crystal  symmetry  case  functional  remark  result  experimental value
V3In  P63/mmc  -  MACE-MPA-0 (machine-learned potential)  -  lowest zone-center optical phonon frequency (negative if imaginary) -41.77 cm-1  -
magnesium aluminum tin oxide (MgAl2SnO6)  P-3m1  1.5 GPa  HSE06+D3  -  calculated electronic band gap 1.7 eV  -
Ga6AlAsSb6  R3m  under biaxial strain of +2% in the (0001) plane, other dimensions fixed  PBEsol  -  density of electronic states g(E) within roughly 0.4 eV on either side of the Fermi level 0.067 states/eV per atom; strain-induced change in total energy 8.358 meV/atom; average in-plane stress (tensile positive) 2.404 GPa  -
La4Zn2Al  R-3m  -  LDA  -  density of electronic states g(E) within roughly 0.2 eV on either side of the Fermi level 0.982 states/eV per atom  -
Ti3Al4 intermetallic  I4/mmm  -  BEEF-vdW  -  formation energy -0.2 eV per atom  -
Na3Ba3Sb2Bi  P-62m  -  optB88-vdW  -  calculated electronic band gap 0.8 eV  -
TaRu intermetallic  P4/mmm  under biaxial strain of +1% in the (100) plane, other dimensions fixed  r2SCAN  -  mean nearest-neighbour (NN) spacing 2.763 Å; shortest center-to-vertex distance in the Ru coordination polyhedron 2.763 Å; maximum first-shell Ru–neighbour separation r_max 3.431 Å  -
Na5H4F  R-3m  -  HSE06  -  formation energy -0.7 eV per atom  -
Nb5Ru intermetallic  P4/mmm  biaxial ε∥ = +2%, (001) plane  MACE-MPA-0 (machine-learned potential)  -  strain-induced change in total energy 15.55 meV/atom; average in-plane stress (tensile positive) 6.922 GPa  -
Y2ZnIn  P4/mmm  -  PET-MAD-S 1.6 (machine-learned potential)  -  K0 58 GPa  -
AuAg4CuSn4  Pm  -1% biaxial strain in the (001) plane  MACE-MPA-0 (machine-learned potential)  -  strain-induced change in total energy 0.616 meV/atom; average in-plane stress (tensile positive) -0.439 GPa  -
Ba3RhC3N3  P63/m  -  r2SCAN  -  directional harmonic mean hole mass ⟨1/mh*⟩⁻¹ 1.409 m_e  -
chromium molybdenum nitride (CrMoN2)  P4/mmm  3 GPa  HSE06  doubtful: the run may have ended in a false, metastable or unconverged electronic or spin state  magnetization M 0.3 μB/atom  -
TiMnFe4 intermetallic  F-43m  +1.12% shear deformation between [001] and [110]  MS0  doubtful  density of electronic states g(E) within roughly 0.2 eV on either side of the Fermi level 0.531 states/eV per atom; spin polarization around the Fermi energy 10.25 %; maximum site-projected spin moment 3.614 μ_B  -
HfTiS2Se2  P-3m1  biaxial ε∥ = -1%, (0001) plane  rev-vdW-DF2  -  mean atomic volume 21 A^3/atom  -
ScGa intermetallic  Pnma  -  LDA  -  calculated electronic band gap 0.0 eV  -
copper metavanadate  Amm2  -  r2SCAN  -  maximum site-projected spin moment 0.672 μ_B  CuV2O6 (P-1): ordered moment 0.72 μB (for Cu, assuming one of two possible magnetic structures, extrapolated to 0 K, by neutron diffraction, on a powder)
InSbF6  C2/m  -3% [100] uniaxial strain  PBEsol  -  calculated lowest direct bandgap 3.369 eV  -
Pd2Au3In3 intermetallic  P-62m  -  vdW-DF-C09  -  density of electronic states g(E) within roughly 0.2 eV on either side of the Fermi level 0.215 states/eV per atom  -
strontium manganese oxide (Sr3MnO)  Pm-3m  -  r2SCAN  -  K0 36 GPa  -
dimolybdenum nitride  P-31m  -  LDA+SOC  -  density of electronic states g(E) within roughly 0.2 eV on either side of the Fermi level 0.656 states/eV per atom  -
Pt5Cu3  P4/mmm  -  PBEsol  -  formation energy -0.1 eV per atom  -
CdScPdNi  F-43m  -  WC  without LO-TO splitting  ω_max(Γ) 233 cm-1  -
barium orthosilicate  P21/m  biaxial ε∥ = -1.2%, (100) plane  HSE06  -  conduction-band effective mass 0.45 m_e  -